[r2SCAN] tetragonal Cu2ZnHfS4 [I-42m], (001)-plane biaxial strain: +0.8%: volume = 19.8 Å³/atom
[r2SCAN+SOC] orthorhombic NaKAuAs [Ama2]: volume = 26.3 Å³/atom
[PET-OMat-S (machine-learned potential)] tetragonal Mg4ZnO5 [I4/mmm]: volume = 9.8 Å³/atom
[r2SCAN] Sn3Ge2C [I-4m2]: volume = 24.1 Å³/atom
[MACE-MPA-0+D3(BJ) (machine-learned potential)] rhombohedral SrNiF6 [R-3m]: volume = 12.8 Å³/atom; vs experimental value: volume = 12.02 Å³/atom (diffraction)
[LDA] hexagonal SiGe [P-6m2]: volume = 20.9 Å³/atom
[WC] Au, -1.5% strain applied along the [001] axis (remark: doubtful: the k-mesh, or the interpolation on it, may be too coarse): volume = 17.1 Å³/atom; vs experimental value: unstrained Au (Fm-3m): volume = 16.88 Å³/atom (293 K, diffraction)
[PET-OMat-S (machine-learned potential)] cubic FeSi2 [Fm-3m]: volume = 13.1 Å³/atom; vs experimental value: FeSi2 (P4/mmm): volume = 12.47 Å³/atom (diffraction)
[SevenNet-l3i5 (machine-learned potential)] CoNi3Fe2 [P2/m]: volume = 11.2 Å³/atom
[PBEsol] tetragonal Rb2CaCl4 [I4/mmm]: volume = 32.6 Å³/atom
[r2SCAN] CrB-type ZrSi: volume = 17.6 Å³/atom; vs experimental value: volume = 17.49 Å³/atom (diffraction)
[r2SCAN+D4] K2NiF4-type Ca2SiO4, (100)-plane biaxial strain: +1%: volume = 10.6 Å³/atom; vs experimental value: unstrained Ca2SiO4 (P21/c): volume = 12.36 Å³/atom (diffraction)
[HSE06] monoclinic ZnInGa3 [Cm]: volume = 20.0 Å³/atom
[r2SCAN] As2O2Se [I4/mmm]: volume = 14.2 Å³/atom
[HSE06] monoclinic Pd2Al [C2/m]: volume = 14.7 Å³/atom
[WC] tetragonal HfGeN2O [I4mm]: volume = 15.6 Å³/atom
[MS1] tetragonal Zn3BeN2O [P4/mmm] (remark: doubtful: the cell isn't fully relaxed): volume = 10.3 Å³/atom
[MACE-MPA-0 (machine-learned potential)] Sc2S [P-3m1]: volume = 20.9 Å³/atom
[HSE06+D3] O1-NiO2: volume = 10.1 Å³/atom
[rev-vdW-DF2] tetragonal LaY2Cd [P4/mmm]: volume = 30.3 Å³/atom
[optB86b-vdW] NaN3 [R-3m]: volume = 14.4 Å³/atom
[r2SCANh] trigonal RbLaPbF6 [P3]: volume = 16.1 Å³/atom
[PBEsol] SnGe4Se4Te [R3m], -0.75% biaxial strain in the (0001) plane: volume = 23.4 Å³/atom
[HSE06] monoclinic Sc2Co2RuIr [C2/m]: volume = 15.5 Å³/atom
[PET-OMAD-S (machine-learned potential)] tetragonal InGa2AlAs4 [P-4m2]: volume = 24.1 Å³/atom
[HSEsol] MgZn3S2Se2 [R3m]: volume = 17.4 Å³/atom
[r2SCAN] rhombohedral V2CuC [R3m]: volume = 11.4 Å³/atom
[HSE06] monoclinic MoTiSiGe3 [C2]: volume = 14.9 Å³/atom
[r2SCAN] trigonal Sn2Si3C4Ge [P3m1], +1% strain applied along the [11-20] axis: volume = 14.6 Å³/atom
[GFN1-xTB (tight binding)] PbSi3CGe3 [Pmm2], +3.6% biaxial strain in the (100) plane: volume = 22.5 Å³/atom
[r2SCAN+rVV10] rhombohedral NaGeP [R3m]: volume = 21.3 Å³/atom
[PET-OMAD-S (machine-learned potential)] tetragonal BeAg2I4 [I-42m]: volume = 33.6 Å³/atom